Simulation summary

At the RPA@r2SCAN level, GeH₄ (C2/c) shows a formation energy of 0.32 eV per atom.

At the LDA level, CaF2 (Fm-3m) (+3% biaxial strain in the (110) plane) shows a mean atomic volume of 13.3 A^3/atom. Measurements on unstrained CaF2 (Fm-3m) find a volume of 13.58 Å³/atom (diffraction).

At the r²SCAN level, TiTa2W4 (C2/m) shows a mean atomic volume of 16.5 A^3/atom.

According to PET-OMat-S (machine-learned potential), Nb₂Co (I4/mcm) has a mean atomic volume of 15.7 A^3/atom.

According to r²SCAN, C40 VSi2 (P6222) (-1% uniaxial strain along [0001]) has an average Poisson strain of 0.168 %.

According to r2SCAN+D3(BJ), C₂H₆N₁₀O₂ (P1̄) has a largest H–ligand distance in the first coordination shell of 1.064 angstrom.

At the r2SCAN0 level, C₂₆H₁₆S₂ (P2₁/c) shows a calculated min. direct gap of 3.920 eV.

According to SevenNet-0 (machine-learned potential), Sr₂LaSnO (P4/mmm) has a c44 of 21.96 GPa, a polycrystalline Poisson's ratio ν (Hill average) of 0.317, a longitudinal acoustic velocity (polycrystalline average) of 3.787 km s⁻¹, a transverse sound velocity v_t of the polycrystalline aggregate of 1.961 km s⁻¹ and a Debye characteristic temperature from elastic data of 217.5 K.

According to GGA-PBEsol, Ba₄TiRu₃O₁₂ (R3̄m) has a calculated band gap of 0.00 eV.

At the HSE level, LiBi₂NbO₆ (R3) (R3 ordered phase, 67% dissimilar pairs) (remark: doubtful: a label or description may not fit the structure that was computed) shows a lowest photon energy hν with α ≥ 10 μm⁻¹ of 3.866 eV, a reflectivity R(λ = 589 nm) of 19.25 %, a real part of the complex refractive index at 589 nm of 2.564, an extinction coefficient κ (λ = 589 nm) of 0.000, a real part of the complex refractive index at 193 nm of 2.425 and an extinction coefficient κ (λ = 193 nm) of 1.879.

According to rev-vdW-DF2, Ga2SeS (P21/m) has a mean atomic volume of 23.5 A^3/atom.

At the GGA-PBEsol level, PbSi7C3Ge5 (R3m) shows a mean atomic volume of 17.9 A^3/atom.